Calculated properties

## Ag2PbSiS4 [I-42m]
DFT-r2SCAN results
computed VBM–CBM gap: 0.95 eV
observed: Ag2PbSiS4 (orthorhombic): band gap = 1.87 eV

## orthorhombic NaPdPt [#63]
DFT-r2SCAN results
theoretical density: 10.14 g/cc
energy relative to the most stable decomposition products: 50 meV per atom
cohesive energy: 3.88 eV per atom
density of states at the Fermi level: 0.83 per eV per atom

## NdMnGeH [P4/nmm]
DFT-r2SCAN results
average volume per atom: 16.7 Å^3/atom

## YAuIn [P-62m], no spin
DFT-r2SCAN results
average volume per atom: 22.8 Å^3/atom
observed: YAuIn (P-62m): volume = 22.24 Å³/atom (diffraction)

## monoclinic Fe2V2O7 [#12]
DFT-PBE results
average volume per atom: 12.2 Å^3/atom

## tetragonal Ti2CrH6 [#139]
DFT-PBE results
shear modulus μ: 73 GPa
modulus of elasticity: 190 GPa

## hexagonal NaSnP [#186]
r²SCAN+rVV10 results
average volume per atom: 25.1 Å^3/atom

## tetragonal ordered MnCuSb0.5P0.5 [#99]
DFT-r2SCAN results
magnetic moment: 0.00 Bohr magnetons per atom